| Compound | Symmetry | Case | Functional | Remark | Result | experiment |
|---|---|---|---|---|---|---|
| Cs2MgH2F2 | I4/mmm | +3% uniaxial strain along [001] | HSE06@PBE | - | theoretical smallest direct gap 4.854 eV | - |
| CoNiSi | F-43m | - | PW91 | - | magnetic moment per atom 0.36 μB/atom | - |
| ordered Cs0.5Li1.5S | P-3m1 | -2% isotropic strain within the (0001) plane | PW91 | - | effective mass of electrons 0.44 m_0 | - |
| Mo2SbS2 | P2_1/m | uniaxial strain ∥ [001]: -2% | GGA-PBE | - | maximum first-shell bond length around molybdenum 2.881 angstrom; average transverse strain 0.506 % | - |
| K3Ca3CoSb4 | P63mc | - | GGA-PBE | - | largest atomic spin magnetic moment 1.280 μ_B | - |
| B2NAs | P3m1 | - | LDA | - | atomic volume 11.7 A^3/atom | - |
| GeC | P6_3/mmc | - | PBEsol0 | - | theoretical smallest direct gap 2.510 eV | - |
| chalcopyrite BeSiAs2 | I-42d | - | GLLB-SC | - | hole eff. mass (directional harmonic avg.) 0.240 m_0 | - |
| LiF | Fm-3m | - | PET-OMat-S (machine-learned potential) | - | atomic volume 8.4 A^3/atom | volume 8.17 Å³/atom (diffraction) |
| BaNbO3 | P6_3/mmc | - | LDA | doubtful: it includes the strain energy of another functional's geometry | heat of formation -3.15 eV atom⁻¹ | - |
| Cd | Fm-3m | - | GGA-PBEsol | - | theoretical energy band gap 0.00 eV | Cd (P63/mmc): band gap 0 eV (a metal, no gap) |
| MgAl2S2Se2 | R-3m | - | PBE+D3(BJ) | - | K0 39 GPa | - |
| In4PbSi | R3m | - | MACE-MPA-0 (machine-learned potential) | - | atomic volume 28.3 A^3/atom | - |
| ordered MoS0.5Se0.5Te | Cm | +6.75% shear deformation between [100] and [010] | r²SCAN+rVV10 | - | theoretical smallest direct gap 0.817 eV | - |
| Ba2ZrSnO6 | Fm-3m | - | SCAN | - | atomic volume 14.4 A^3/atom | - |
| B2NP | P-6m2 | at p = 3 GPa | rev-vdW-DF2 | - | effective mass of electrons 0.11 m_0 | - |
| CuGaSe2 | Pmn2_1 | - | r²SCAN | - | density of electronic states g(E) within roughly 0.2 eV on either side of the Fermi level 0.021 states/eV per atom | - |
| theta-Al2O3 | C2/m | +1% uniaxial strain along [010] | GGA-PBE | - | strain energy 0.981 meV per atom; longitudinal stress in uniaxial tension (+) or compression (−) 3.224 GPa | - |
| In3GaNAs3 | Pm | - | SCAN | - | heat of formation -0.18 eV atom⁻¹ | - |
| YRu2RhSi2 | Cmmm | +3.38% shear strain between [100] and [001] | PET-OMat-S (machine-learned potential) | - | strain energy 6.252 meV per atom; τ 3.651 GPa | - |
| SiO2 | I-42d | - | GGA-PBE | - | atomic volume 15.4 A^3/atom | SiO2 (P3221): volume 12.56 Å³/atom (diffraction) |
| SiGeO4 | Cmmm | - | MACE-MPA-0 (machine-learned potential) | - | modulus of rigidity (Hill average) 166.9 GPa; E_Hill 408.4 GPa; ν_VRH 0.223; polycrystalline longitudinal elastic wave velocity vl 9.548 km s⁻¹; polycrystalline transverse sound velocity 5.700 km s⁻¹; θD from the mean sound velocity 907.3 K | - |
| HfNiGe2Si2 | F222 | - | MACE-MPA-0 (machine-learned potential) | - | atomic volume 15.5 A^3/atom | - |
| Nb2CN | Imma | uniaxial strain ∥ [100]: +0.5% | PET-OMat-S (machine-learned potential) | - | atomic volume 11.3 A^3/atom | - |